DFT results

crystal & symmetry & theory & volume per atom [Å^3/atom] & observed \\
\hline
LiScIrSb & #216 & DFT (PBE) & 17 & - \\
NiTa2Se5 & C2/c & r²SCAN+rVV10 & 22 & - \\
ScTiBe4 & #164 & r2SCAN meta-GGA & 12 & - \\
Ni13In9 & #12 & r2SCAN meta-GGA & 14 & - \\
CoMnSe2 & #160 & HSE06+D3 & 23 & - \\
Cs2PoBr6 & #225 & r²SCAN+rVV10 & 36 & volume 36.87 Å³/atom (diffraction) \\
KMn3O6 & #11 & r2SCAN meta-GGA & 14 & - \\
CsLaTe2 & #166 & r²SCAN+rVV10 & 43 & - \\
CsClO4 & Pnma & r2SCAN meta-GGA & 19 & CsClO4 (F-43m): volume 21.01 Å³/atom (diffraction) \\
Rh2VGa & #225 & DFT (PBE) & 14 & - \\
YTiB4 & #191 & r2SCAN meta-GGA & 10 & - \\
SrHfO3 & #148 & PBE0 & 15 & - \\
Rb2Co2O5 & Cmc21 & r²SCAN+U & 17 & - \\
MnPtGa & #46 & r2SCAN meta-GGA & 15 & MnPtGa (P63/mmc): volume 15.08 Å³/atom (diffraction) \\
Cs5Na3Br8 & #47 & r²SCAN+rVV10 & 38 & - \\
CaS2O7 & P21 & DFT (PBE) & 18 & - \\